First-principles data

According to MACE-MPA-0 (machine-learned potential), Ta11W (Cmmm) has a volume of 18.1 Å^3/atom.

According to r2SCAN, FeNi3 (I4/mmm) has a volume of 10.8 Å^3/atom. Measurements on FeNi3 (Pm-3m) find a volume of 11.14 Å³/atom (diffraction).

According to PBEsol, monoclinic AlAsS2 (P2/c, No. 13) has a volume of 19.1 Å^3/atom.

At the r2SCAN level, monoclinic TbHO2 (P2_1/m, No. 11) shows a volume of 11.3 Å^3/atom.

At the r2SCAN level, rhombohedral BaBiF6 (R-3m, No. 166) (at 2 GPa) shows a volume of 15.7 Å^3/atom.

At the PET-OMat-S (machine-learned potential) level, Zr4Li (C2/m) shows a volume of 21.5 Å^3/atom.

According to r2SCAN, CoPt5Zn4 (P4/mmm) (-0.5% biaxial strain in the (001) plane) has a volume of 14.0 Å^3/atom.

According to r2SCAN+D3(BJ), thiourea (CH4N2S) (Pnma, No. 62) (at 2 GPa) has a volume of 9.3 Å^3/atom. Experiment gives CH4N2S (Pnma) at ambient pressure a volume of 11.27 Å³/atom (diffraction).

At the r2SCAN+D3(BJ) level, AgSb2Br12 (P-1) shows a volume of 30.7 Å^3/atom.

According to r2SCAN, tetragonal CoPtNi2Si4 (I4mm, No. 107) (+2.4% biaxial strain in the (001) plane) has a volume of 12.3 Å^3/atom.

At the vdW-DF3-opt2 level, C15Bi2O15W3 (P-1) (at 2 GPa) (remark: doubtful: the cell isn't fully relaxed) shows a volume of 15.0 Å^3/atom. In the lab, C15Bi2O15W3 (P-1) at ambient pressure shows a volume of 17.61 Å³/atom (diffraction).

According to PET-OMat-S+D3(BJ) (machine-learned potential), tetragonal ordered Rb0.5K0.5Br0.5I0.5 (P4/mmm, No. 123) (+1.6% biaxial strain in the (110) plane) has a volume of 43.7 Å^3/atom.

According to HSE06, rhombohedral BaBi2Ga2O7 (R32, No. 155) has a volume of 18.7 Å^3/atom.

According to BEEF-vdW, monoclinic MgLaPd (C2/m, No. 12) (at 2 GPa) has a volume of 24.7 Å^3/atom.

At the PBEsol level, tetragonal TaFe6Cd (P4/mmm, No. 123) shows a volume of 12.7 Å^3/atom.

According to MACE-MPA-0 (machine-learned potential), orthorhombic ordered Sn0.25Ge0.75S (Pmmm, No. 47) has a volume of 21.5 Å^3/atom.